First-principles data

CsCuZrSe3 (Cmcm) / r2SCAN+rVV10 / conduction-band effective mass: 0.70 mₑ
orthorhombic Gd2LiCsO4 (Cmcm, No. 63) / r²SCAN / number of electrons in occupied 5p states per Cs atom: 5.9 / Cs 5p-band center vs. VBM (occupied states): -6.99 eV / number of electrons in occupied 5d states per Gd atom: 1.3 / Gd 5d-band center vs. VBM (occupied states): -1.87 eV / number of electrons in occupied 4f states per Gd atom: 7.1 / Gd 4f-band center vs. VBM (occupied states): -2.18 eV
AsP5 (Cm) / r2SCAN+rVV10 / shear modulus μ: 25.6 GPa / Young's modulus of elasticity: 60.8 GPa / Poisson's ratio (μ): 0.19 / density: 3.07 g/cm³ / B: 23.5 GPa / universal elastic anisotropy index: 3.8
monoclinic CoCu2Te3 (C2/m, No. 12) / r²SCAN / L* value: 72 / CIELAB a* (+ red, − green): 3 / b*: 8 / chroma C*: 9
antifluorite sodium selenide (Fm-3m, No. 225) / r2SCAN+rVV10 / B0: 27 GPa
Ca2LaTaO6 (R-3) / r²SCAN / valence-band hole effective mass within the ab plane: 3.6 mₑ / mh* (∥ c): 4.0 mₑ
cubic InTiAg2 (Fm-3m, No. 225) / r²SCAN / shear modulus μ: 24.2 GPa / Young's modulus of elasticity: 67.3 GPa / Poisson's ratio (μ): 0.39 / density: 8.68 g/cm³ / B: 103 GPa / universal elastic anisotropy index: 36
orthorhombic SnAuEu (Imm2, No. 44) / r²SCAN / V/N: 25.3 Å³/atom; vs observed: volume = 25.10 Å³/atom (diffraction)